hexagonal Ni$_3$CuInBi [P-6m2, hexagonal] was studied in HISS+SOC, where its volume equals 15 Å³ per atom.
Within r2SCAN meta-GGA, rhombohedral KReBr$_6$ [R-3, rhombohedral] ((0001) biaxial strain, ε = -1%) is found to have a net magnetic moment of 0.2 μB per atom.
Within PBEsol+DMFT, tetragonal BaV$_2$SnO$_6$ [P4/mmm, tetragonal] is found to have a theoretical band gap of 0.0 eV.
Within DFT (PBEsol), monoclinic HfSn$_2$TiS$_8$ [C2/m, monoclinic] is found to have a formation energy of -0.9 eV per atom.
lonsdaleite (carbon) [P6$_3$/mmc, hexagonal] was studied in r2SCAN meta-GGA, where its volume equals 6 Å³ per atom. In the lab, C (P63/mmc) shows a volume of 5.56 Å³/atom (diffraction).
CaSrTi2O6 [P4/mmm] was studied in PBE0, where its theoretical smallest direct gap equals 4.312 eV.
PbTaNO2 [P4mm] was studied in SCAN, where its theoretical band gap equals 1.4 eV.
Within DFT-LDA, hexagonal PdAg$_3$ [P6$_3$/mmc, hexagonal] (remark: doubtful: it includes the strain energy of another functional's geometry) is found to have a formation energy of 0.0 eV per atom.
Within PBEsol+D3(BJ), trigonal RbMgBiCl$_6$ [P312, trigonal] (remark: doubtful: it relaxed to a cell whose proportions differ from the given one's by over 8%) is found to have a mean electron effective mass of 1.31 electron masses.
Within DFT (PBEsol), tetragonal VRh [P4/mmm, tetragonal] is found to have an elastic constant C13 of 193.4 GPa, an elastic constant C33 of 403.1 GPa, an elastic constant C44 of 136.2 GPa, a Poisson's ratio (Hill average) of 0.316, a longitudinal speed of sound in a polycrystal of 6.454 km/s and a transverse speed of sound in a polycrystal of 3.346 km/s.
tetragonal Tl$_2$MnSiTe$_4$ [I-42m, tetragonal] was studied in PBEsol+SOC, where its net magnetic moment equals 0.0 μB per atom.
Within r2SCAN meta-GGA, tetragonal In$_4$GeS$_3$ [I4/mmm, tetragonal] (at 1 GPa) is found to have a change in volume of -1.415 %.
tetragonal Sn$_8$GeSi$_7$ [P-4, tetragonal] was studied in r2SCAN meta-GGA, where its volume equals 27 Å³ per atom.
1T-molybdenum(IV) sulfide (at 1 GPa) was studied in HSE06+D3(BJ), where its density of states within about 0.2 eV of the Fermi level equals 0.278 states/eV per atom and its mean Fermi velocity equals 5.496 10⁵ m/s.
triclinic C$_{12}$H$_{10}$P$_2$Te$_2$ [P1, triclinic] (at 4 GPa) was studied in SOGGA11-X, where its theoretical band gap equals 2.6 eV.
LaAsO4 [I41/a] was studied in DFT (PBEsol), where its formation energy equals -2.4 eV per atom. Experiment gives LaAsO4 (P21/c) a formation enthalpy of -1556.9 kJ/mol (298 K).
Within HSE06+D3, triclinic C$_6$H$_5$BrN$_2$ [P-1, triclinic] (at 1 GPa) is found to have a longest distance from Br to its first shell of neighbours of 2.069 Å and a change in volume of -7.278 %.
Mo3W3Si2 [R32] was studied in HSEsol+SOC, where its density of states within about 0.2 eV of the Fermi level equals 0.322 states/eV per atom.
Within r2SCAN meta-GGA, tetragonal CeIrAl$_4$Ga$_2$ [P4/mmm, tetragonal] (shear strain of +2.25% between the [110] and [001] directions) is found to have a mean distance to the nearest neighbour of 2.560 Å, a shortest distance from Al to its first shell of neighbours of 2.507 Å and a longest distance from Al to its first shell of neighbours of 3.016 Å.
orthorhombic magnesium tetraboride (MgB$_4$) [Pnma, orthorhombic] ((100) biaxial strain, ε = +1.2%) was studied in DFT (PBEsol), where its volume equals 9 Å³ per atom. In experiments on unstrained MgB4 (Pnma), the volume is 9.04 Å³/atom (diffraction).
tetragonal carbon diselenide (CSe$_2$) [P4$_2$/mnm, tetragonal] (starting from the P42/mnm structure) was studied in r2SCAN+rVV10, where its volume equals 30 Å³ per atom.
monoclinic C$_6$H$_4$ClNO [P2$_1$, monoclinic] ((100) biaxial strain, ε = -2%) was studied in CHGNet 0.3.0+D3(BJ) (machine-learned potential), where its energy relative to the unstrained cell equals 0.560 meV/atom and its mean in-plane stress, positive in tension equals -0.308 GPa.
Within DFT-LDA, hexagonal CaAuAs [P6$_3$mc, hexagonal] (remark: doubtful: it includes the strain energy of another functional's geometry) is found to have a formation energy of -0.9 eV per atom.
Within r2SCAN+rVV10, rhombohedral chromium(VI) fluoride (CrF$_6$) [R-3, rhombohedral] ((11-20) biaxial strain, ε = -0.75%) (remark: doubtful: two programs disagree under rev-vdW-DF2) is found to have a lattice constant c of 12.78 Å.
HgB2C8N8 [P-3m1] was studied in rev-vdW-DF2, where its bulk modulus equals 17 GPa.
Within r2SCAN meta-GGA, monoclinic Sr$_2$IrGa$_2$ [C2/m, monoclinic] is found to have a lattice constant a of 11.71 Å, a lattice constant b of 4.378 Å, a lattice constant c of 11.24 Å, a density of 6.568 g/cm³, a mean distance to the nearest neighbour of 2.803 Å and a β of the conventional cell of 117.3 °.
Within r2SCAN meta-GGA, monoclinic NaInAs [C2/m, monoclinic] is found to have a hole mass (harmonic mean over directions) of 0.435 m_e.
Within HSE06 hybrid DFT, Ca2ScAsO6 [Fm-3m] is found to have a volume of 11 Å³ per atom.
Within PBE0@PBE, A-type lanthanum(III) oxide (ε_[11-20] = +1%, uniaxial) is found to have a theoretical smallest direct gap of 6.564 eV. As measured, La2O3 (C-form, Ia-3) has an optical gap of 5.6 eV (film, onset of strong absorption, UV absorption edge).
Within HSE06 hybrid DFT, In2GeS5 [P1] is found to have a theoretical smallest direct gap of 2.753 eV and a hole mass (harmonic mean over directions) of 0.847 m_e.
Within r2SCAN meta-GGA, triclinic Y$_3$CuSe$_6$ [P-1, triclinic] (ε_[001] = +1%, uniaxial) is found to have a lattice constant a of 4.267 Å, a lattice constant b of 6.948 Å, a lattice constant c of 8.849 Å, a density of 5.259 g/cm³, a mean distance to the nearest neighbour of 2.623 Å and a shortest distance from Y to its first shell of neighbours of 2.842 Å.
Within HSE06+D3(BJ), monoclinic SbP$_5$ [Cm, monoclinic] (-4.5% biaxial strain in (001), no Poisson relaxation) is found to have a theoretical band gap of 0.0 eV.